Computed values

At the LAK level, Lu2SnTe (I-42d, no. 122) (remark: doubtful: it includes the strain energy of another functional's geometry) shows a formation energy per atom of -0.45 eV/atom. According to PET-OMat-S (machine-learned potential), Mg3HfZr2N6 (C2/m, no. 12) has an average volume per atom of 11.5 Å³ per atom. At the PBEsol level, a (100) film of Cr5Mn (about 13 Å thick ({100} on the underlying cubic axes), with Ti for the outermost Cr) (remark: doubtful) shows a net magnetic moment μ of 0.00 μB/atom. According to PET-MAD-S 1.6 (machine-learned potential), a neutral Cd-on-Zn antisite in Cd3ZnSTe3 (R3m) (32-atom cell, from the pure elements) has a ΔEf of 0.04 eV. According to r2SCAN+SOC, a neutral interstitial boron atom (B_i) in SrAg3Se3 (R-3, no. 148) (supercell size: 28 atoms, reference: pure elements) (remark: doubtful: it includes the strain energy of another functional's geometry) has a ΔEf of -0.39 eV. According to r2SCAN, Rh3Sn (P6_3/mmc, no. 194) has a unit-cell parameter a of 5.593 Å, a c-axis length of 4.463 Å, a volumetric mass density of 11.74 g/cm^3, an average nearest-neighbor distance ⟨dNN⟩ of 2.744 Å and a shortest interatomic distance d_min of 2.733 Å. At the PBEsol level, a calcium dopant on a gallium site (Ca_Ga) in CsCl-type CoGa (25% Ca doping) shows a DOS within ~0.4 eV of EF of 0.630 states/eV per atom. At the r2SCAN+D3(BJ) level, Ti3ZnC (R-3m, no. 166) shows a DOS within ~0.4 eV of EF of 0.557 states/eV per atom. According to PBEsol, the (100) surface of Hf5N4 (I4/m, no. 87) (3.5 Å slab) has a DOS within ~0.2 eV of EF of 0.686 states/eV per atom. At the HSE06 level, the (100) surface of In5P3Sb2 (C2, no. 5) (9.7 Å slab) shows a valence band maximum below the vacuum level of 4.60 eV. According to r2SCAN, the (101) surface of Zr4IrPt (P4/mcc) (4.2 Å film) has an electron work function of 3.52 eV. According to PET-MAD-S 1.6 (machine-learned potential), Ba2SrIn (P4/mmm) has a C44 of 10.52 GPa and a νH of 0.220. According to r2SCAN, the (100) surface of Ag2CuSbTe4 (I-42m, no. 121) (15.5 Å slab) has an electron work function of 4.99 eV. According to BEEF-vdW, Hf2PtS4Se2 (P3m1) has a Voigt–Reuss–Hill shear modulus of 17.16 GPa, a Hill-averaged Young's modulus of 42.51 GPa, a C11 of 125.6 GPa and a C12 of 27.21 GPa. At the LDA level, the (100) surface of Ni5Ga2Sb (I4/mmm) (9.3 Å film) (remark: doubtful: it includes the strain energy of another functional's geometry) shows a γ_surf of 1.79 J m⁻². At the HSE06 level, a neutral V vacancy in Hf2Nb2VC5 (R-3m) (40-atom cell, from the pure elements) (remark: doubtful: it includes the strain energy of another functional's geometry) shows a ΔEf of 5.24 eV. At the r2SCAN level, a calcium dopant on a cadmium site (Ca_Cd) in cinnabar-phase CdTe (3.7% Ca doping) shows a unit-cell parameter a of 4.553 Å, a c-axis length of 10.51 Å, a mean dopant-site bond length (CN = 4) of 3.116 Å and a ΔV_atom/V_atom of 0.246 %. According to mBJ, CuNbO3 (R-3, no. 148) has a calculated energy gap of 0.98 eV. In experiments on CuNbO3 (C2/m), the band gap is 2.0 eV. According to r2SCAN, a neutral Cl vacancy in CsClF2 (C2/m) (32-atom cell) has a net spin magnetisation per cell of 1 μ_B and a max. atomic spin moment ms of 0.294 μ_B. At the HSE06 level, a mercury dopant on a gold site (Hg_Au) in Ca4AuBi3 (P4/mmm, no. 123) (1 of 4 replaced) shows a DOS within ~0.4 eV of EF of 0.265 states/eV per atom. At the r2SCAN level, neutral antisite iridium on the titanium sublattice (Ir_Ti) (site 1 of 2) in Ti5TaIr2 (P-4m2, no. 115) (supercell size: 32 atoms) shows a DOS within ~0.4 eV of EF of 0.993 states/eV per atom. At the r2SCAN level, O substituting for N (site 1 of 3) in InGa6N7 (R3) (1 in 14) shows a calculated maximum bandgap in the neighbourhood of the Fermi energy of 1.425 eV and a calculated E_gap (HOMO-LUMO) of 0.000 eV. At the r2SCAN level, Pt2ZnAu (C2/c, no. 15) shows a bulk modulus B of 197 GPa. According to r2SCAN, the (010) surface of Sc3In2Te6 (C2/m, no. 12) (12.3 Å slab) has a γ_surf of 0.61 J m⁻². According to HSE06+SOC, B8 MgTe has a calculated maximum bandgap in the neighbourhood of the Fermi energy of 1.273 eV and a calculated E_gap (HOMO-LUMO) of 1.273 eV. Experiment gives MgTe (phase not stated) a band gap of 3.49 eV. At the HSE06 level, the (100) surface of CaRhNiSi2 (I-4m2, no. 119) (7.9 Å slab) shows a calculated energy gap of 0.00 eV. At the PBEsol level, the (100) surface of SrNiGe2 (Cmmm) (10.3 Å film) shows a γ_surf of 0.97 J m⁻². At the r2SCAN-L level, tin at a substitutional site (Sn_Ag) in hcp Ag (P6_3/mmc, no. 194) (1 of 36 replaced) (remark: doubtful: it includes the strain energy of another functional's geometry) shows a substitution energy E_sub of -0.14 eV. At the r2SCAN+D3(BJ) level, a neutral Ti vacancy in Ti2Pd5 (P-1) (28-atom cell, Pd-rich) (remark: doubtful: it includes the strain energy of another functional's geometry) shows a ΔEf of 1.00 eV. According to BLYP, the (110) surface of Na3BrI2 (I4/mmm, no. 139) (15.7 Å slab) (remark: doubtful: it includes the strain energy of another functional's geometry) has a γ_surf of 0.02 J m⁻². According to r2SCAN, a magnesium dopant on an indium site (Mg_In) in CaInGaF6 (P312, no. 149) (25% Mg doping) has a net spin magnetisation per cell of 0.999 μ_B. According to HSE06, In substituting for Ni in Ni2GeO4 (Fd-3m) (1 in 8) (remark: doubtful: it includes the strain energy of another functional's geometry) has a substitution energy E_sub of 2.61 eV.